Simulation summary

Q: What does r2SCAN+rVV10 give for the (103) surface plane of CdMgTe$_{2}$ (I$\bar{4}$2d, no. 122)?
A: The E$_{surf}$ is 0.5 J/m².

Q: What does HSE06 give for Ag$_{2}$MoO$_{4}$ (silver orthomolybdate) (Fddd, no. 70)?
A: The theoretical smallest direct gap is 3.00 eV and the theoretical E$_{g}$ (with SOC) is 2.98 eV.
Experimentally, Ag2MoO4 (Fd-3m) has an optical gap of 3.38 eV (the highest of five samples, the lowest being 3.30 eV, at an unstated temperature, by diffuse reflectance, on a powder).

Task: estimate the HSEsol result for Ca$_{3}$Mn$_{8}$O$_{16}$Sr (Pm, no. 6).
Answer: theoretical energy gap 3.1 eV

Q: What does r2SCAN+rVV10 give for MgSeSiSr$_{4}$Te$_{2}$ (P4/nmm, no. 129)?
A: The mass density is 4.25 g/cm3, the decomposition energy (negative if stable) is 39 meV atom⁻¹, the cohesive energy (E$_{coh}$) is 4.02 eV per atom and the electronic density of states at the Fermi level N(E$_{F}$) is 0.03 per eV per atom.

Q: What does HSEsol give for In$_{32}$PbS$_{31}$Sn$_{8}$ (P1, no. 1)?
A: The net magnetization is 0.0 μB per atom.

Q: What does r2SCAN give for Ga$_{18}$Mg$_{11}$S$_{36}$ (P1, no. 1)?
A: The energy gain upon hole self-trapping is 0.49 eV and the separation between the STH level and the top of the valence band is 1.38 eV.

Task: estimate the r2SCAN result for the (010) surface plane of Ga$_{4}$Ge$_{2}$La (C2, no. 5).
Answer: E$_{surf}$ 0.6 J/m²

Task: estimate the r2SCAN result for AlCrS$_{4}$Zn (Imma, no. 74).
Answer: bulk elastic modulus 95 GPa

Task: estimate the PBEsol result for As$_{7}$BNi$_{8}$TiZr$_{7}$ (Pm, no. 6).
Answer: theoretical energy gap 0.0 eV

Task: estimate the r2SCANh result for HgIn14Ge6S28 (P-1).
Answer: E$_{form}$ -0.6 eV per atom

Q: What does HSE06 give for BiNbO$_{4}$ (bismuth orthoniobate) (Pnna, no. 52)?
A: The theoretical smallest direct gap is 4.53 eV, the theoretical E$_{g}$ (with SOC) is 4.17 eV, the mass density is 7.24 g/cm3 and the decomposition energy (negative if stable) is -37 meV atom⁻¹.
In the lab, it shows a band gap of 3.08 eV (powder, diffuse reflectance). In the lab, BiNbO4 (P-1) shows a band gap of 3.36 eV (powder, diffuse reflectance). In the lab, BiNbO4 (phase not stated) shows a density of 7.297 g/cm³ (from XRD lattice parameters).

Q: What does r2SCAN give for the (221) surface of pyrite-type SiO2 (Pa-3)?
A: The E$_{surf}$ is 0.7 J/m².
In the lab, SiO2 (amorphous) shows a mean surface energy of 0.26 J/m² (296 K, total surface energy, anhydrous, heat of solution).

Q: What does vdW-DF-cx give for 2Ha-tantalum(IV) selenide?
A: The theoretical energy gap is 0.0 eV.
When it is measured, the band gap is 0 eV (a metal, no gap).

Task: estimate the r2SCAN+rVV10 result for BiGaHg$_{2}$ (I$\bar{4}$2d, no. 122).
Answer: net magnetization 0.0 μB per atom

Task: estimate the r2SCANh result for Sb$_{4}$Sr$_{11}$Te$_{5}$ (Cc, no. 9).
Answer: theoretical energy gap 2.3 eV

Task: estimate the r2SCAN result for CoIrP$_{4}$ (P2$_{1}$, no. 4).
Answer: mass density 7.32 g/cm3, decomposition energy (negative if stable) 31 meV atom⁻¹ and cohesive energy (E$_{coh}$) 4.87 eV per atom

Task: estimate the r2SCAN result for the (311) surface of Ni2TiIn (Fm-3m) (no spin).
Answer: E$_{surf}$ 2.0 J/m²

Task: estimate the the study of adsorption in HSE06+D4 (starting from r2SCAN's structures) result for the (001) surface plane of Al$_{7}$GeRu$_{8}$Ta$_{2}$ (Amm2, no. 38).
Answer: ΔE$_{ads}$ of H (HSE06-D4) -0.60 eV

Q: What does r2SCAN+rVV10 give for AsCa$_{3}$LaSe$_{3}$ (I$\bar{4}$3m, no. 217)?
A: The V/N is 27 Å^3/atom.

Q: What does PBEsol against the same mixture relaxed again give for CuMg4O5 (Pnnm) (compare: mixture)?
A: The PBEsol decomposition energy ΔE$_{decomp}$ (compound minus competing-phase mixture) is 43 meV atom⁻¹.

Q: What does r2SCAN+rVV10 give for Na6Ca(SO4)4 (C2)?
A: The V/N is 13 Å^3/atom.

Task: estimate the r2SCAN result for BaCaCsH$_{3}$S (I4mm, no. 107).
Answer: E$_{form}$ -1.0 eV per atom

Task: estimate the HSE06 result for CdSSeZn (R3m, no. 160).
Answer: theoretical energy gap 1.6 eV
Experimentally, Cd0.5Zn0.5S0.5Se0.5 (wurtzite, P63mc) has a band gap of 2.43 eV (film, 300 K, optical transmission).

Task: estimate the the study of a defect in HSE06 (with r2SCAN's lattice and size correction) result for the As$_{Se}$ defect in sulvanite-type copper tantalum selenide (P$\bar{4}$3m, no. 215).
Answer: acceptor transition level of the defect above the valence band maximum (HSE06) 0.68 eV and min(E$_{T}$ − E$_{V}$, E$_{C}$ − E$_{T}$) for the deepest defect level in HSE06 0.68 eV